Calculated properties

Crystal, Space group, Case, measured, Functional, Remark, Result
Cu2LaMg, "Fm-3m, cubic", "biaxially strained by +3.6% in the (111) plane, cell otherwise fixed", -, HSE12s, -, calculated band gap 0.00 eV
C2GeSi7, "R3m, rhombohedral", under 2 GPa pressure, -, r2SCAN, -, change in volume -1.767 %
CrFe4Pd, "F-43m, cubic", -, -, AM05, -, density of states within about 0.4 eV of the Fermi level 1.812 states/eV per atom; spin polarisation near the Fermi level 12.76 %; largest spin moment on one atom 2.126 μB
PtS2SeSn, "C2/m, monoclinic", "biaxially strained by -2.25% in the (010) plane, cell otherwise fixed", -, r2SCAN+rVV10, without LO-TO splitting, top optical phonon 388 cm-1
Zr2SSeTe2, P3m1, +0.5% uniaxial strain along [11-20], -, r2SCAN+D3(BJ), -, volume 27.6 Å³/atom
NPdV3, "Pm-3m, cubic", -, -, HSE12s, without LO-TO splitting, top optical phonon 762 cm-1
Ga3HfNb2Ni6, "Immm, orthorhombic", -, -, HSE06, -, calculated band gap 0.00 eV
Au2Pt, "C2/m, monoclinic", +2.4% [100] uniaxial strain, -, CHGNet 0.3.0 (machine-learned potential), without LO-TO splitting, top optical phonon 113 cm-1
In2LuN4Sc, "I4/mmm, tetragonal", under 8 GPa pressure, -, DSH+SOC, -, calculated band gap 1.44 eV
As4PdSr3, "Immm, orthorhombic", (001)-plane biaxial strain: -1.2%, -, MACE-MPA-0 (machine-learned potential), -, volume 27.0 Å³/atom
NiPdSi2, "Pmn21, orthorhombic", -, -, PBEsol, -, elastic Debye temperature 447.5 K
KNa2P, Pmmn, -, -, r2SCAN+D3(BJ), -, calculated smallest direct gap 0.696 eV
RuSiY, "P4/nmm, tetragonal", same cell size and shape as YNiSi, -, PBEsol, -, "resistivity times mean free path, ρλ (along c) 14.54 10⁻¹⁶ Ω m²"
AuCs2I, "R3m, rhombohedral", -, -, PET-MAD-S 1.6 (machine-learned potential), -, volume 52.1 Å³/atom
InSe2Y, "R-3m, rhombohedral", -, -, LDA, -, volume 26.2 Å³/atom
BaLi2PSb, "I4mm, tetragonal", -, -, MS-PBEl, -, calculated band gap 0.30 eV
Cd5S3Se2, I-4m2, -, -, LDA, -, calculated band gap 0.81 eV
MgO2Zn, "P-4m2, tetragonal", -1% [001] uniaxial strain, -, rigid-ion Morse (force field), -, "energy relative to the unstrained cell 0.132 meV/atom; uniaxial stress, positive in tension -0.343 GPa"
AgAs2AuBa2, "P-6m2, hexagonal", -, -, HSE06, -, elastic constant C33 73.21 GPa; elastic constant C44 27.91 GPa; Poisson's ratio (Hill average) 0.236; longitudinal speed of sound in a polycrystal 3.630 km/s; transverse speed of sound in a polycrystal 2.134 km/s; elastic Debye temperature 232.6 K
WO2, R3m, -, WO2 (P21/c): volume 11.09 Å³/atom (diffraction), vdW-DF2, -, volume 12.4 Å³/atom
Bi2Ca2CsRb, "P4mm, tetragonal", -, -, PBEsol, -, volume 42.8 Å³/atom
AsB3N2, "I-4m2, tetragonal", -1.2% [001] uniaxial strain, -, PBEsol, -, volume 8.1 Å³/atom
Al2CuLiTe4, "I-4, tetragonal", -, -, optB88-vdW, -, energy of formation -0.65 eV/atom
Ga5PAs4, R3m, -, -, r2SCAN, -, mean electron mass 0.07 m_e
strontium hexafluoroplumbate(IV), "Fm-3m, cubic", same cell size and shape as SrThF6, -, HSE06, -, calculated smallest direct gap 5.577 eV
Al2In3SbSe6, "C2/m, monoclinic", -, -, HSE06, doubtful: the gap is so narrow that the bands may be inverted, mean electron mass 0.15 m_e
InAl7As5Bi3, R3m, -, -, PET-OMat-S+D3(BJ) (machine-learned potential), -, elastic constant C44 25.05 GPa; Poisson's ratio (Hill average) 0.287; longitudinal speed of sound in a polycrystal 4.304 km/s; transverse speed of sound in a polycrystal 2.350 km/s; elastic Debye temperature 260.9 K
In5AlP4Sb2, P3m1, +1.5% uniaxial strain along [1-100], -, PBEsol, -, lowest optical phonon at the zone centre (negative if imaginary) 24.48 cm⁻¹
OZr3, "P6322, hexagonal", -, -, HSE06, doubtful: it includes the strain energy of another functional's geometry, energy of formation -1.46 eV/atom
In2AlSb3, Cm, -, -, HSE12s, -, volume 25.8 Å³/atom
famatinite-type AsCu3Se4, -, +0.8% [001] uniaxial strain, -, r2SCAN, without LO-TO splitting, top optical phonon 226 cm-1
Nb4W5, "P-3m1, trigonal", -, -, PET-OMat-S (machine-learned potential), without LO-TO splitting, top optical phonon 235 cm-1